DFT results

Crystal & Symmetry & Case & Method & Remark & Result & experiment \\
\hline
hexagonal Cd₃AlTi₁₂P₂ & P6̄, hexagonal & - & PET-OMat-S (machine-learned potential) & - & K0 108 GPa & - \\
trigonal PdNaO₆I & P312, trigonal & - & r2SCANh & - & calculated maximum gap around the Fermi energy 2.999 eV; calculated HOMO-LUMO gap 2.999 eV & - \\
SrAlSiH & - & (11-20) film, about 8 Å thick, with Cl for the outermost H & HISS & - & E_vac − E_CBM 3.48 eV & - \\
tetragonal InBN₂ & I4̄2d, tetragonal & - & DFT-PBEsol & - & ΔEf -0.38 eV per atom & - \\
monoclinic Ta₂NiSe₆ & C2/m, monoclinic & free-standing 2D crystal, layer number N = 1 & HSE06+D3(BJ) & doubtful & work function φ 5.23 eV & - \\
orthorhombic Co₂IrCr & Cmcm, orthorhombic & - & DFT (r2SCAN) & doubtful & mean density of states in a window of roughly ±0.2 eV centred on EF 0.594 states/eV per atom; spin polarisation in the vicinity of the Fermi level -48.94 %; largest local magnetic moment (spin contribution) 2.801 Bohr magnetons & - \\
monoclinic ordered Ba₀.₂₅Sr₀.₇₅CuO₂ & Cm, monoclinic & - & DFT (r2SCAN) & doubtful: it includes the strain energy of another functional's geometry & ΔEf -1.92 eV per atom & - \\
tetragonal Ni₂CoFe₂Mn & P4mm, tetragonal & - & DFT-PBEsol & without LO-TO splitting & top zone-centre optical mode 297 cm⁻¹ & - \\
rhombohedral TiNiLa₂O₆ & R3̄, rhombohedral & - & DFT (r2SCAN) & not the ground state & largest local magnetic moment (spin contribution) 1.661 Bohr magnetons & TiNiLa2O6 (P21/c): ordered moment = 2.05 μB (for Ni, 1.5 K, neutron powder diffraction) \\
(110)-oriented tetragonal SnPb₃Se₃Te surface & P4mm, tetragonal & 12.6 Å thick & HISS & - & E_vac − E_CBM 3.39 eV & - \\
InAl4P4As & Imm2 & (010) surface, 7.9 Å film & HSEsol+SOC & - & calculated minimum direct band gap 1.892 eV & - \\
PtCu2 & - & (001) film, about 11 Å thick, with Fe for the outermost Cu & r2SCAN+SOC & - & magnetization M 0.63 μB/atom & - \\
CaNiO3 & R-3c & - & BEEF-vdW & doubtful: it includes the strain energy of another functional's geometry & ΔEf -1.59 eV per atom & - \\
monoclinic Zn₄Cd₂STeSe₄ & Cm, monoclinic & - & hybrid DFT (HSE06) & - & calculated band gap Eg 1.61 eV & - \\
monoclinic Pt₂MnSe₆ & C2/m, monoclinic & - & r2SCAN+rVV10 & - & ΔEf -0.51 eV per atom & - \\
MoSeTe & - & arsenic-for-tellurium substitution in a sheet, substitution level 1/12 & hybrid DFT (HSE06) & doubtful & work function φ 5.19 eV & - \\
triclinic VHf₂S₃Se₃ & P1, triclinic & neutral sulfur-on-hafnium antisite defect (next to 4 S and 2 Se), 36-atom simulation cell & rVV10 & - & mean density of states in a window of roughly ±0.4 eV centred on EF 0.325 states/eV per atom; spin polarisation in the vicinity of the Fermi level 72.19 %; net spin magnetic moment per cell 4.023 Bohr magnetons; largest local magnetic moment (spin contribution) 1.164 Bohr magnetons & - \\
CrV2MoN4 & P3m1 & - & BEEF-vdW & - & mean density of states in a window of roughly ±0.2 eV centred on EF 0.453 states/eV per atom & - \\
monoclinic Ga₄Ir₂Sr₃ & C2/m, monoclinic & barium-for-strontium substitution (15-fold site), substitution level 1/12 & HISS & - & mean density of states in a window of roughly ±0.4 eV centred on EF 0.447 states/eV per atom & - \\
orthorhombic WSTe & Imm2, orthorhombic & - & r2SCAN+D3(BJ) & - & V/N 21.7 Å³/atom & - \\
NbTi₂Ge₆ & - & (001)-cut slab, ~14 Å thick ({0001} of the parent hexagonal lattice) & HISS & - & work function φ 4.16 eV & - \\
(100)-oriented tetragonal WTaN surface & P4/nmm, tetragonal & 6.1 Å thick & DFT-PBEsol & - & mean density of states in a window of roughly ±0.2 eV centred on EF 0.693 states/eV per atom & - \\
Y3Cu7Zn2 & C2/m & Sc substituting for Y (16-fold site), 1 in 9 & DFT (r2SCAN) & - & a-axis length 8.945 angstrom; lattice constant b 5.160 angstrom; unit-cell edge length c 8.748 angstrom; avg. dopant–NN distance (16 neighbors) 3.045 angstrom; change in average atomic volume -1.008 % & - \\
FeNi6 & R-3 & (10-11) surface, 8.2 Å film & hybrid DFT (HSE06) & - & mean density of states in a window of roughly ±0.2 eV centred on EF 0.214 states/eV per atom; spin polarisation in the vicinity of the Fermi level -13.72 %; largest local magnetic moment (spin contribution) 3.433 Bohr magnetons & - \\
SrCuCl4 & I4/mcm & - & DFT-PBEsol & - & largest local magnetic moment (spin contribution) 0.467 Bohr magnetons & - \\
monoclinic ordered MgBr₀.₅I₁.₅ & Pm, monoclinic & - & PET-MAD-S 1.6+D3(BJ) (machine-learned potential) & - & V/N 32.2 Å³/atom & - \\
PaO2 & Fm-3m & - & MS-PBEl & - & mean density of states in a window of roughly ±0.2 eV centred on EF 0.924 states/eV per atom; average electron speed at the Fermi level 1.924 10⁵ m/s & - \\
orthorhombic ordered CaPb₂Te₀.₅Se₁.₅S & Pmm2, orthorhombic & - & hybrid DFT (HSE06) & - & average distance from S to its 6 nearest neighbors 3.002 angstrom & - \\
cubic K₄H₃F & Pm3̄m, cubic & neutral fluorine-site vacancy, 32-atom simulation cell & DFT-PBEsol & - & net spin magnetic moment per cell 1 Bohr magnetons; largest local magnetic moment (spin contribution) 0.010 Bohr magnetons & - \\
tiemannite (HgSe) & - & calcium-for-mercury substitution, substitution level 1/16 & DFT (r2SCAN) & - & substitutional energy -3.31 eV & - \\
AgSeO3 & P21/m & sheet, 1 layer & rVV10 & - & mean density of states in a window of roughly ±0.2 eV centred on EF 0.632 states/eV per atom & - \\
rhombohedral MnB₂TiO₆ & R3̄, rhombohedral & neutral lithium interstitial, 40-atom simulation cell & PBEsol+U & - & net spin magnetic moment per cell 21 Bohr magnetons; largest local magnetic moment (spin contribution) 4.660 Bohr magnetons & - \\